Computed values

Formula & Space group & Case & Theory & Remark & Result & experiment \\
\hline
tetragonal TiLi & P4/nmm & - & r2SCAN & - & volume 19 Å^3/atom & - \\
rhombohedral B5N2P2As & R3m & - & LDA & doubtful: the gap is so narrow that the bands may be crossed or inverted & calculated electronic band gap 0.0 eV & - \\
monoclinic In2Al2Te5S & Cm & - & r²SCAN+D3(BJ) & - & volume 32 Å^3/atom & - \\
orthorhombic VFe2 & Immm & - & r2SCAN & doubtful & N(E) within ~0.2 eV of E_F 0.424 states/eV per atom; average electron speed at the Fermi level 4.361 10⁵ m/s; spin polarization near E_F 3.67 %; maximum atom-resolved spin moment 2.635 Bohr magnetons & - \\
tetragonal Mg2TiRh4In & P4/mmm & - & LAK & - & formation energy from the elements -0.7 eV per atom & - \\
tetragonal BeCu2Br4 & I-42m & - & LDA & - & min. optical phonon freq. at Γ (imag. as negative) 55.65 cm-1 & - \\
cubic MnRh2Ga & Fm-3m & [001] axis strained uniaxially by +0.75% & HSE06 & - & min. optical phonon freq. at Γ (imag. as negative) 187.3 cm-1 & - \\
trigonal Mg2HgZn3O6 & P3m1 & - & HSE06 & - & calculated electronic band gap 1.2 eV & - \\
triclinic lithium niobate & P-1 & - & r²SCAN+D3(BJ) & - & formation energy from the elements -2.8 eV per atom & LiNbO3 (hexagonal, R3c): formation enthalpy -1365.2 kJ/mol (298 K) \\
hexagonal Ti2Zn & P-62m & - & HSEsol & doubtful: the cell's symmetry or starting geometry may have kept it from a lower structure; without LO-TO splitting & ω_max(Γ) 349 cm-1 & - \\
RuPt2RhAl2 & P-4m2 & - & PBEsol & - & bulk resistivity × MFP, c direction 18.33 10⁻¹⁶ Ω m² & - \\
tetragonal HfMnPt2 & I4/mmm & - & r2SCAN & - & volume 16 Å^3/atom & - \\
rhombohedral Ca3Al2S6 & R3 & - & PET-OMAD-S (machine-learned potential) & - & volume 24 Å^3/atom & - \\
cubic Ba2Ge & Fm-3m & - & TASK & - & electron band mass 0.73 m₀ & - \\
monoclinic Mg2Hg4SeS5 & Cm & - & GW (G0W0@r²SCAN) & - & calculated electronic band gap 1.6 eV & - \\
monoclinic IrAg2Cu3 & P2/m & - & SevenNet-l3i5 (machine-learned potential) & - & formation energy from the elements 0.2 eV per atom & - \\
tetragonal TaGeP & P4/nmm & - & PET-MAD-S 1.6 (machine-learned potential) & - & G_VRH 86.07 GPa; polycrystalline Young's modulus (Hill) 216.3 GPa; C11 249.2 GPa; C12 121.5 GPa; C13 55.96 GPa; C33 369.6 GPa & - \\
Ga2O3 & Pbcn & +1% uniaxial strain along [001] & PBEsol & - & elastic strain energy 0.803 meV/atom; longitudinal stress in uniaxial tension (+) or compression (−) 2.701 GPa & - \\
Ba3GeS4O & R3m & - & MN12-SX & - & calculated smallest valence-to-conduction band gap at the same k-point 3.213 eV & Ba3GeS4O (orthorhombic antiperovskite-type, Pca21): band gap 3.63 eV (powder, diffuse reflectance spectroscopy) \\
hexagonal MgY2B6 & P6/mmm & - & PBEsol & - & formation energy from the elements -0.4 eV per atom & - \\
orthorhombic SrMg3S4 & Cmmm & - & BEEF-vdW & - & hole conductivity effective mass (directional harmonic mean) 0.573 m₀; G_VRH 40.55 GPa; polycrystalline Young's modulus (Hill) 100.6 GPa; Poisson's ratio (Voigt–Reuss–Hill average) 0.240; polycrystalline longitudinal sound velocity 6.365 km/s & - \\
orthorhombic TiIrPtFe & Pmmm & - & PBEsol & without LO-TO splitting & ω_max(Γ) 248 cm-1 & - \\
tetragonal NaCuC2 & P4/mmm & [100] axis strained uniaxially by -0.5% & MACE-MPA-0 (machine-learned potential) & - & volume 18 Å^3/atom & - \\
cubic LuNi4Ge & F-43m & - & PBEsol & - & volume 13 Å^3/atom & - \\